1. anti-CdI2-type CTa₂, +1% [0001] uniaxial strain: PBE computed E_gap 0.00 eV [experiment: unstrained CTa2 (P-3m1): band gap 0 eV (a metal, no gap)]
2. Al₂AsBP₂ (space group I4̄m2, No. 119): HSE06@PBE computed E_gap 1.43 eV
3. PbFCl-type FIPb: HSE06 computed E_gap 2.77 eV
4. RbO3I (space group R3m): HSE06@PBE computed E_gap 3.44 eV [experiment: optical gap 4.0 eV (at an unstated temperature)]
5. B3 OZn: RPBE computed E_gap 0.66 eV [experiment: band gap 3.27 eV (zinc blende)]
6. B₂NP (space group P3m1, No. 156): PBEsol (remark: doubtful: the gap is so narrow that the bands may be crossed or inverted) computed E_gap 0.10 eV
7. zinc-blende HgSe: revTPSS computed E_gap 0.00 eV [experiment: band gap 0.0 eV (zero-gap material)]
8. vacancy-ordered double perovskite Cl₆PtRb₂: r2SCAN computed E_gap 2.11 eV
9. C₃Ta₂Ti (space group P3̄m1, No. 164), at the lattice parameters of ZrTa₂C₃: rev-vdW-DF2 computed E_gap 0.00 eV
10. MgO₂Zn (space group P4/mmm, No. 123): GW (G0W0 from PBE) computed E_gap 3.49 eV [experiment: Mg0.5Zn0.5O (alloy): band gap 4.5 eV (film)]
11. rock-salt NaF (space group Fm-3m), at 6 GPa: r²SCAN+rVV10 computed E_gap 7.92 eV [experiment: NaF (Fm-3m) at ambient pressure: band gap 11.5 eV]
12. zinc-blende InP (space group F4̄3m, No. 216): GW (G0W0 from LDA) computed E_gap 1.24 eV [experiment: band gap 1.34 eV (zincblende, 298 K, direct)]
13. MgZnSSe (space group Pmm2), +0.8% biaxial strain in the (010) plane: PW91 computed E_gap 2.00 eV
14. Ag₄BrCl₃ (space group Pm3̄m, No. 221): HSE06@PBE computed E_gap 2.01 eV
15. AlB₂N₂P (space group I4̄m2, No. 119), under biaxial strain of +2.4% in the (001) plane, other dimensions fixed: PBE computed E_gap 1.21 eV
16. zinc-blende AlAs, under biaxial strain of -1.5% in the (001) plane: HSE06 computed E_gap 2.08 eV [experiment: unstrained AlAs (F-43m): band gap 2.16 eV (298 K)]
17. spinel Al₂HgS₄: HSE06@PBE computed E_gap 2.49 eV
18. AgPt₂Ru (space group P3m1, No. 156): PBEsol computed E_gap 0.00 eV
19. Mg₃O₄Zn (space group P4/mmm, No. 123): HSE06 computed E_gap 4.46 eV
20. KF (space group Fm-3m): PBE+D3(BJ) computed E_gap 6.14 eV [experiment: band gap 10.9 eV]
21. Ga₂S₃ (space group R3̄c, No. 167): PBEsol (remark: doubtful) computed E_gap 0.57 eV [experiment: Ga2S3 (Cc): band gap 3.2 eV]
22. CaGeLi₂O₄ (space group I4̄2m, No. 121): HSE06@PBE computed E_gap 6.12 eV
23. IIn (space group Cmcm, No. 63): HSE06@PBE computed E_gap 1.70 eV
24. zinc-blende AlP (space group F4̄3m, No. 216), under biaxial strain of +1.6% in the (110) plane, other dimensions fixed: GW (G0W0 from LDA) computed E_gap 2.33 eV [experiment: unstrained AlP (F-43m): band gap 2.45 eV (300 K, indirect)]